EuMg5 [F-43m, #216] by GGA-PBEsol -> net spin moment 1.20 Bohr magnetons per atom
MgLaAgSn2 [I-4m2, #119] by r2SCAN-L -> mean atomic volume 25.6 Å^3/atom
Ti3TaCo4Al4 [Pmm2, #25], +1% biaxial strain in the (001) plane, other dimensions held by r²SCAN -> calculated band gap 0.00 eV
SnSe2 [R-3m] by r2SCAN+D3(BJ) -> mean atomic volume 26.7 Å^3/atom; vs measured: SnSe2 (P-3m1): volume = 25.73 Å³/atom (diffraction)
In2B2As3Sb [Fmm2] by HSE (remark: doubtful: it includes the strain energy of another functional's geometry) -> heat of formation 0.18 eV/atom
NaLiGaSbS4 [P2/m, #10] by PET-OMAD-S (machine-learned potential) (remark: without LO-TO splitting) -> ω_max(Γ) 298 cm⁻¹
Ti2Mo5Co [Pmmm, #47], +1% uniaxial strain along [100] by r²SCAN -> mean atomic volume 15.1 Å^3/atom
Fe7Ge [I4/mmm, #139] by PET-OMat-S (machine-learned potential) -> frequency of the lowest Γ-point optical mode (negative values denote imaginary frequencies) 141.3 cm⁻¹